Computed values

According to optB88-vdW, Pb₃Se₂Sn₃Te₄ (Cm) has a theoretical largest energy gap near the Fermi level of 0.514 eV and a theoretical E_LUMO − E_HOMO of 0.514 eV.

According to TM, a Pb-on-Sn substitution (Pb_Sn) in cubic O₂Sn (Pa3̄) (1 of 8 replaced) (remark: doubtful) has a theoretical largest energy gap near the Fermi level of 0.775 eV. In the lab, O2Sn (P42/mnm) shows a band gap of 3.6 eV (n-type).

At the PBEsol level, a neutral Mn interstitial in CsMnCrF6 (P312) (27-atom cell) shows a theoretical largest energy gap near the Fermi level of 0.392 eV and a theoretical E_LUMO − E_HOMO of 0.392 eV.

At the PBEsol level, a Pd-on-Ta substitution (Pd_Ta) in Ba₂BiO₆Ta (R3̄) (1 of 4 replaced) (remark: doubtful) shows a theoretical largest energy gap near the Fermi level of 0.341 eV. Experimentally, Ba2BiO6Ta (R-3) has a band gap of 3.2 eV (film, 40 nm, optical absorption).

According to PBEsol, an As-on-S substitution (As_S) in CsIrS₂ (P6₃/mmc) (1 of 16 replaced) (remark: doubtful: the moment doesn't fit the electron count, so bands are partly filled on this k-mesh) has a theoretical largest energy gap near the Fermi level of 0.845 eV and a theoretical E_LUMO − E_HOMO of 0.000 eV.

At the HSE06 level, O₃Sr₂Zn (C2/c) shows a theoretical largest energy gap near the Fermi level of 4.150 eV and a theoretical E_LUMO − E_HOMO of 4.150 eV.

At the HSE06 level, a Si-on-Al substitution (Si_Al) in ordered In₀.₅Al₀.₅P₀.₇₅As₀.₂₅ (Fmm2) (1 of 8 replaced) shows a theoretical largest energy gap near the Fermi level of 1.768 eV and a theoretical E_LUMO − E_HOMO of 0.000 eV.

According to HSE06, a Cs-on-K substitution (Cs_K) in CuK₂Sb (Cmcm) (1 of 16 replaced) has a theoretical largest energy gap near the Fermi level of 1.736 eV and a theoretical E_LUMO − E_HOMO of 1.736 eV.

According to HSE06, a neutral Sb-on-As antisite (Sb_As) (site 3 of 3) in ordered InAs₀.₈₇₅Sb₀.₁₂₅ (P4̄m2) (32-atom simulation cell) has a theoretical largest energy gap near the Fermi level of 0.254 eV and a theoretical E_LUMO − E_HOMO of 0.254 eV.

According to HSE06+D3, a neutral I-on-Cl antisite (site 2 of 3) in Be2Cl3I (Cm) (36-atom cell) has a theoretical largest energy gap near the Fermi level of 6.214 eV and a theoretical E_LUMO − E_HOMO of 6.214 eV.

According to PBEsol, a Cd-on-Ga substitution (Cd_Ga) (site 2 of 2) in ordered In₀.₄Ga₀.₆N (Imm2) (1 of 9 replaced) has a theoretical largest energy gap near the Fermi level of 0.347 eV and a theoretical E_LUMO − E_HOMO of 0.000 eV. In the lab, In0.4Ga0.6N (alloy, P63mc) shows a band gap of 2.05 eV (film, optical transmission).

At the HSE06 level, the neutral Te self-interstitial (Teᵢ) in AgInMnTe₃ (P1) (36-atom simulation cell) shows a theoretical largest energy gap near the Fermi level of 1.240 eV, a theoretical E_LUMO − E_HOMO of 1.240 eV, a total magnetization of the cell of 0.000 μB and a highest spin moment of any atom of 4.476 μB.

At the optB88-vdW level, Sb substituting for Te in W2Se3Te (Pmm2) (1 in 4) shows a theoretical largest energy gap near the Fermi level of 0.596 eV and a theoretical E_LUMO − E_HOMO of 0.000 eV.

According to DD-PBE0, a neutral vacancy on the O sublattice (V_O) in rock-salt OZn (32-atom simulation cell) has a theoretical largest energy gap near the Fermi level of 2.518 eV and a theoretical E_LUMO − E_HOMO of 2.518 eV. As measured, undoped OZn (phase not stated) has a band gap of 3.37 eV (direct, bulk, approximate).

At the r2SCAN+D3(BJ) level, B7N4P3 (Imm2) shows a theoretical largest energy gap near the Fermi level of 0.969 eV and a theoretical E_LUMO − E_HOMO of 0.969 eV.

At the HSE12 level, a Cd-on-Li substitution (Cd_Li) in ordered K₂.₅Li₀.₅Sb (R3̄m) (1 of 4 replaced) shows a theoretical largest energy gap near the Fermi level of 0.913 eV and a highest spin moment of any atom of 0.029 μB.

According to HSE06, GaIn₂P₂Sb (Cm) has a theoretical largest energy gap near the Fermi level of 0.618 eV and a theoretical E_LUMO − E_HOMO of 0.618 eV.

According to HSE06, a neutral vacancy on the Br sublattice (V_Br) in a sheet of BrPoRh (36-atom simulation cell) has a theoretical largest energy gap near the Fermi level of 1.160 eV, a theoretical E_LUMO − E_HOMO of 0.477 eV, a total magnetization of the cell of 1 μB and a highest spin moment of any atom of 0.166 μB.

According to PBEsol, a Pd-on-Ni substitution (Pd_Ni) in FHNiO (R3m) (1 of 7 replaced) (remark: doubtful: the run may have ended in a false, metastable or unconverged electronic or spin state) has a theoretical largest energy gap near the Fermi level of 0.902 eV and a theoretical E_LUMO − E_HOMO of 0.902 eV.

At the DD-r2SCANH level, a neutral Si interstitial in alpha-cristobalite SiO2 (P41212) (24-atom cell) (remark: doubtful) shows a theoretical largest energy gap near the Fermi level of 4.726 eV. Measurements on undoped SiO2 (phase not stated) find a band gap of 9.0 eV (300 K).

At the HISS level, Cl substituting for O in K4IrO4 (C2/m) (1 in 16) shows a theoretical largest energy gap near the Fermi level of 2.782 eV, a theoretical E_LUMO − E_HOMO of 2.782 eV, a total magnetization of the cell of 11 μB and a highest spin moment of any atom of 1.527 μB.

At the r2SCAN+rVV10 level, a neutral N vacancy (next to 6 In) in Sc2In2GaN5 (R-3m) (30-atom cell) shows a theoretical largest energy gap near the Fermi level of 1.093 eV and a theoretical E_LUMO − E_HOMO of 0.000 eV.

According to HSE06, a Bi-on-Ti substitution (Bi_Ti) in Mg₂O₄Ti (Pbam) (1 of 4 replaced) (remark: doubtful) has a theoretical largest energy gap near the Fermi level of 1.803 eV, a total magnetization of the cell of 0.333 μB and a highest spin moment of any atom of 0.072 μB.

At the HSE06 level, a neutral vacancy on the Br sublattice (V_Br) in BrK₃O (P4/mbm) (30-atom simulation cell) shows a theoretical largest energy gap near the Fermi level of 0.872 eV, a theoretical E_LUMO − E_HOMO of 0.396 eV, a total magnetization of the cell of 1 μB and a highest spin moment of any atom of 0.014 μB.